DFT results

## 2H-SnS2 [P-3m1], at 4.5 GPa
PET-OMat-S+D3(BJ) (machine-learned potential) results
lowest optical phonon at the zone centre (negative if imaginary): 217.0 cm⁻¹

## rubidium silicofluoride (Rb2SiF6) [Fm-3m, cubic]
PET-MAD-S 1.6 (machine-learned potential) results
formation energy: -3.4 eV per atom
experiment: formation enthalpy = -2912 kJ/mol, or -3.353 eV/atom (298.15 K, National Bureau of Standards evaluated thermochemical data)